{"compound": "In3AlAs4", "space_group": "No. 160", "system": "uniaxial strain ∥ [11-20]: +0.8%", "method": "HSE06", "calculated energy gap [eV]": 0.76}
{"compound": "LaBr2Cl", "space_group": "No. 63", "method": "SevenNet-l3i5 (machine-learned potential)", "remark": "doubtful: it relaxed to a cell whose proportions differ from the given one's by over 8%", "formation enthalpy [eV atom⁻¹]": -2.24}
{"compound": "In2Ga5AlP8", "space_group": "No. 156", "method": "r2SCAN", "remark": "without LO-TO splitting", "highest Γ-point phonon frequency [cm⁻¹]": 454}
{"compound": "FeRhCoSi", "space_group": "No. 216", "system": "uniaxial strain ∥ [001]: -1%", "method": "HSE06", "calculated energy gap [eV]": 0.00}
{"compound": "infinite-layer SrCuO2", "space_group": "No. 123", "system": "-0.8% biaxial strain parallel to (001)", "method": "PBEsol", "cell volume per atom [Å3/atom]": 12.9}
{"compound": "SrTiF6", "space_group": "No. 166", "system": "(0001) in-plane biaxial strain of -2.25%, no out-of-plane cell relaxation", "method": "HISS", "calculated energy gap [eV]": 7.54}
{"compound": "ScGaAl2N4", "space_group": "No. 65", "system": "under 12 GPa", "method": "HSE06", "calculated lowest direct bandgap [eV]": 3.594}
{"compound": "W2AuPd3", "space_group": "No. 25", "system": "uniaxial strain ∥ [001]: +1.6%", "method": "PBEsol", "remark": "without LO-TO splitting", "highest Γ-point phonon frequency [cm⁻¹]": 215}
{"compound": "CsC", "space_group": "No. 189", "method": "r2SCAN+D4", "remark": "without LO-TO splitting", "highest Γ-point phonon frequency [cm⁻¹]": 1876}
{"compound": "GaAlN2", "space_group": "No. 166", "system": "under 1.5 GPa", "method": "r2SCAN", "remark": "doubtful", "mean phonon thermal conductivity κ_ph at a temperature of 300 K [W m-1 K-1]": 21.75, "κ_L (⊥ c, 300 K) [W m-1 K-1]": 21.47, "lattice thermal conductivity parallel to c (300 K) [W m-1 K-1]": 22.32, "lattice thermal conductivity (κ_xx + κ_yy + κ_zz)/3 at 300 K with one isotope per element [W m-1 K-1]": 21.94}
{"compound": "MgZrRu4", "space_group": "No. 216", "system": "using the MgZrFe4 cell parameters", "method": "r2SCAN", "calculated energy gap [eV]": 0.00}
{"compound": "AlB3As4", "space_group": "R3m", "system": "at 10 GPa", "method": "HSE06", "cell volume per atom [Å3/atom]": 14.6}
{"compound": "FeCo4Mn", "space_group": "No. 191", "system": "uniaxial strain ∥ [0001]: +1.2%", "method": "LDA", "remark": "doubtful", "density of states within about 0.2 eV of the Fermi energy [states/eV per atom]": 1.202, "spin polarization near the Fermi level [%]": -26.62, "largest atomic spin magnetic moment [Bohr magnetons]": 2.476}
{"compound": "Y2Co2RhSn", "space_group": "No. 12", "system": "using the Y2Co2RhGe cell parameters", "method": "r2SCAN", "density of states within about 0.2 eV of the Fermi energy [states/eV per atom]": 0.791}
{"compound": "La2S2Se", "space_group": "No. 71", "method": "PBEsol", "remark": "without LO-TO splitting", "highest Γ-point phonon frequency [cm⁻¹]": 262}
{"compound": "HfPd2Cu", "space_group": "No. 123", "method": "LDA", "cell volume per atom [Å3/atom]": 14.7}
{"compound": "Sr2LaRuO6", "space_group": "No. 2", "method": "PBEsol", "remark": "not the ground state", "net magnetization [μB/atom]": 0.30}
{"compound": "HfPdCuIn", "space_group": "No. 216", "system": "+3% biaxial strain parallel to (110)", "method": "HSE03", "cell volume per atom [Å3/atom]": 17.6}
{"compound": "CaV2O6", "space_group": "C2/m", "method": "HSE06", "calculated energy gap [eV]": 4.59}
{"compound": "CsAgS", "space_group": "No. 129", "method": "MACE-MPA-0 (machine-learned potential)", "incompressibility [GPa]": 20}
{"compound": "AgAuCl4", "space_group": "C2/c", "system": "+1% biaxial strain in the (001) plane", "lab value": "unstrained AgAuCl4 (C2/c): volume = 24.88 Å³/atom (diffraction)", "method": "r2SCAN+D3(BJ)", "cell volume per atom [Å3/atom]": 24.4}
{"compound": "Ta6AgSn", "space_group": "No. 200", "method": "HSE06", "remark": "doubtful: it includes the strain energy of another functional's geometry", "formation enthalpy [eV atom⁻¹]": 0.13}
{"compound": "Pt2CoNi", "space_group": "C2/m", "method": "HSE06", "frequency of the lowest Γ-point optical mode (negative values denote imaginary frequencies) [cm⁻¹]": 122.4}
{"compound": "B2 CoFe", "space_group": "Pm-3m", "system": "-2% biaxial strain in the (111) plane", "method": "PET-OMat-S (machine-learned potential)", "elastic strain energy [meV atom⁻¹]": 11.13, "average of the two in-plane principal stresses (tension taken as positive) [GPa]": -7.899}